DFT results

Task: estimate the SevenNet-0 (machine-learned potential) result for the neutral V_Pt defect (next to 4 Pt and 8 Zn) in tetragonal Pt3AuZn2 (space group P4/mmm) (pure-element reservoirs, 24-atom supercell).
Answer: formation enthalpy 0.93 eV

Task: estimate the optPBE-vdW result for tetragonal Hf5Si4 (space group P4_12_12) (remark: doubtful: it includes the strain energy of another functional's geometry).
Answer: formation energy -0.73 eV/atom

Q: What does MS0 give for tetragonal Sc2Hf2PdPt11 (space group I4/mmm) (remark: doubtful: it includes the strain energy of another functional's geometry)?
A: The ΔH_mix relative to ScHfPt6 (P4/mmm) and ScHfPd6 (P4/mmm) is -4.436 meV atom⁻¹.

Q: What does r2SCAN give for triclinic SrAu3Sn2 (space group P-1)?
A: The length of lattice vector a is 4.863 Å, the unit-cell parameter b is 6.861 Å and the c-axis length is 8.905 Å.

Q: What does LDA give for Br substituting for Se (site 1 of 2) in Sc8C3Se4O (space group R-3m) (1 in 8)?
A: The DOS within ~0.4 eV of EF is 0.328 states/eV per atom.

Q: What does PBEsol give for the (001) surface of Ag5In4 (space group P-1) (8.8 Å film)?
A: The surface energy γ is 0.80 J/m².

Task: estimate the PBEsol result for the Ti_Sc defect (8-fold site) in trigonal Sc3Zn2Ga (space group P-3m1) (1-in-18 replacement).
Answer: ΔE_sub 0.54 eV

Q: What does vdW-DF-cx give for the (110) surface of Ni3AuZn2 (space group P4/mmm) (7.9 Å film) (remark: doubtful)?
A: The workfunction is 4.75 eV.

Task: estimate the r2SCAN result for monoclinic ScGaAl2N4 (space group Pm).
Answer: mean Al–neighbor distance (4 nearest neighbors) 1.902 Å

Task: estimate the LDA+U+SOC result for alpha-UO3 (space group P-3m1).
Answer: calculated largest energy gap near the Fermi level 1.564 eV and calculated energy of the lowest unoccupied state relative to the highest occupied state 1.564 eV
Experimentally, UO3 (P-3m1) has a band gap of 2.26 eV (film, UV-vis spectroscopy).

Q: What does HSE06 give for a neutral Mn-on-Sn antisite in Ba3MnSn2O9 (space group P-3m1) (30-atom cell, from the pure elements) (remark: doubtful: it includes the strain energy of another functional's geometry)?
A: The formation enthalpy is 1.01 eV.

Task: estimate the HSE06 result for orthorhombic In3AlAs2Sb2 (space group Pmm2).
Answer: calculated largest energy gap near the Fermi level 0.492 eV and calculated energy of the lowest unoccupied state relative to the highest occupied state 0.492 eV